When KLiSi2O5 [P21] is calculated with r2SCAN, the mean atomic volume is 13.3 Å³/atom. In the lab, it shows a volume of 12.99 Å³/atom (150 K, diffraction).

We ran r2SCAN on rhombohedral Be6CN3 [R-3m] and found that its mean atomic volume is 7.0 Å³/atom.

We ran r²SCAN+rVV10 on orthorhombic FeSr2As2 [Ibam] and found that its mean atomic volume is 26.2 Å³/atom.

We ran r2SCAN on orthorhombic ZnNi2B [Amm2] and found that its mean atomic volume is 9.8 Å³/atom.

When KFe2F7 [I4/mmm] is calculated with r²SCAN+U, the mean atomic volume is 12.1 Å³/atom.

We ran r2SCAN on tetragonal PbPt2Sc2 [P4/mbm] and found that its mean atomic volume is 19.5 Å³/atom.

We ran PBE on scheelite-type MoEuO4 and found that its mean atomic volume is 14.3 Å³/atom.

When Na2RuIrO6 [P21/c] is calculated with r²SCAN+rVV10, the mean atomic volume is 10.5 Å³/atom.